With PET-OMAD-S (machine-learned potential), we obtain for an isolated sheet of tantalum diselenide (TaSe$_{2}$) (lattice parameters set to TaS$_{2}$ values) a frequency of the lowest Γ-point optical mode (negative values denote imaginary frequencies) of 152.5 cm^-1. With SevenNet-l3i5 (machine-learned potential), we obtain for the Mg-Pt-Zn compound MgPtZn in Imma, No. 74 a frequency of the lowest Γ-point optical mode (negative values denote imaginary frequencies) of 36.94 cm^-1. Calculations on As3 In5 P2 in Imm2, No. 44 with PET-MAD-S 1.6 (machine-learned potential) yield a frequency of the lowest Γ-point optical mode (negative values denote imaginary frequencies) of 45.28 cm^-1. With MACE-MPA-0+D3(BJ) (machine-learned potential), we obtain for In2 La1 O6 Sb1 in P$\bar{3}$m1, No. 164 a frequency of the lowest Γ-point optical mode (negative values denote imaginary frequencies) of -138.1 cm^-1. With SevenNet-l3i5+D3(BJ) (machine-learned potential), we obtain for calcium zirconate (CaZrO$_{3}$) in P3m1, No. 156 ((0001) biaxial strain, ε = +1%) a frequency of the lowest Γ-point optical mode (negative values denote imaginary frequencies) of 159.7 cm^-1. With PET-OMat-S (machine-learned potential), we obtain for IrNiAs (iridium nickel arsenide) in P4/nmm, No. 129 a frequency of the lowest Γ-point optical mode (negative values denote imaginary frequencies) of 69.84 cm^-1. Calculations on PbCd2SSe2 in P-3m1 with PET-MAD-S 1.6 (machine-learned potential) yield a frequency of the lowest Γ-point optical mode (negative values denote imaginary frequencies) of 52.51 cm^-1. With PET-MAD-S 1.6+D3(BJ) (machine-learned potential), we obtain for Hf3 N8 Si3 in R$\bar{3}$m, No. 166 a frequency of the lowest Γ-point optical mode (negative values denote imaginary frequencies) of 122.8 cm^-1. Calculations on Ge1 Si3 in P$\bar{4}$m2, No. 115 with r2SCAN yield a frequency of the lowest Γ-point optical mode (negative values denote imaginary frequencies) of 132.2 cm^-1. Calculations on Hf3 N1 O4 Zr2 in R3m, No. 160 with SevenNet-l3i5 (machine-learned potential) yield a frequency of the lowest Γ-point optical mode (negative values denote imaginary frequencies) of 42.95 cm^-1. Calculations on the Ni-Zn-Sn compound NiZnSn$_{2}$ in P$\bar{3}$m1, No. 164 (at a pressure of 5 GPa) with PET-OMat-S (machine-learned potential) yield a frequency of the lowest Γ-point optical mode (negative values denote imaginary frequencies) of 116.1 cm^-1. With MACE-MPA-0 (machine-learned potential), we obtain for InScO$_{3}$ (indium scandium oxide) in C2/m, No. 12 a frequency of the lowest Γ-point optical mode (negative values denote imaginary frequencies) of 46.27 cm^-1. Calculations on CdHg$_{3}$Se$_{4}$ (cadmium mercury selenide) in P$\bar{4}$3m, No. 215 ((001) biaxial strain, ε = -1.5%) with LDA yield a frequency of the lowest Γ-point optical mode (negative values denote imaginary frequencies) of 15.68 cm^-1. Calculations on InVO4 in I41/a with PBEsol yield a frequency of the lowest Γ-point optical mode (negative values denote imaginary frequencies) of 128.2 cm^-1, an average electronic part of the relative permittivity of 5.956 and a long-wavelength refractive index n$_{∞}$ averaged over polarisation directions of 2.441. Calculations on silver chromium disulfide (AgCrS$_{2}$) in R3m, No. 160 ((0001) biaxial strain, ε$_{∥}$ = +2%, ε$_{⊥}$ = 0) with PET-OMat-S (machine-learned potential) yield a frequency of the lowest Γ-point optical mode (negative values denote imaginary frequencies) of 17.81 cm^-1. Calculations on GaAlP$_{2}$ (gallium aluminum phosphide) in P3m1, No. 156 with revPBE yield a frequency of the lowest Γ-point optical mode (negative values denote imaginary frequencies) of 92.08 cm^-1. Calculations on BaSrZr$_{2}$Te$_{6}$ (barium strontium zirconium telluride) in P$\bar{6}$m2, No. 187 with SevenNet-0 (machine-learned potential) yield a frequency of the lowest Γ-point optical mode (negative values denote imaginary frequencies) of -43.79 cm^-1. With PBEsol, we obtain for L12 Cu3Ag in Pm-3m a frequency of the lowest Γ-point optical mode (negative values denote imaginary frequencies) of 134.4 cm^-1. With PBEsol, we obtain for delafossite copper aluminum oxide in R$\bar{3}$m, No. 166 ((0001) biaxial strain, ε = -0.8%) a frequency of the lowest Γ-point optical mode (negative values denote imaginary frequencies) of 150.8 cm^-1, an average electronic part of the relative permittivity of 5.708, a long-wavelength refractive index n$_{∞}$ averaged over polarisation directions of 2.389 and a refractive index difference n$_{e}$ − n$_{o}$ of -0.354. Experiment gives unstrained CuAlO2 (R-3m) an electronic permittivity of 5.1 (single crystal, in the basal plane, fit to refractive-index dispersion from interference fringes). With PBE, we obtain for CdHgZnSe$_{3}$ (cadmium mercury zinc selenide) in P3m1, No. 156 a frequency of the lowest Γ-point optical mode (negative values denote imaginary frequencies) of 23.51 cm^-1. With PBE, we obtain for C2 Si1 Zr1 in P6$_{3}$mc, No. 186 a frequency of the lowest Γ-point optical mode (negative values denote imaginary frequencies) of 15.36 cm^-1. With PET-MAD-S 1.6 (machine-learned potential), we obtain for rock-salt LiCl in Fm-3m (-2% uniaxial strain along [111]) a frequency of the lowest Γ-point optical mode (negative values denote imaginary frequencies) of 196.2 cm^-1. Calculations on L12 TaIr$_{3}$ in Pm$\bar{3}$m, No. 221 with SevenNet-0 (machine-learned potential) yield a frequency of the lowest Γ-point optical mode (negative values denote imaginary frequencies) of 67.20 cm^-1. With PBE, we obtain for NaCaIn$_{3}$P$_{4}$ (sodium calcium indium phosphide) in P$\bar{4}$3m, No. 215 (lattice parameters set to NaSrIn$_{3}$P$_{4}$ values) a frequency of the lowest Γ-point optical mode (negative values denote imaginary frequencies) of 66.34 cm^-1.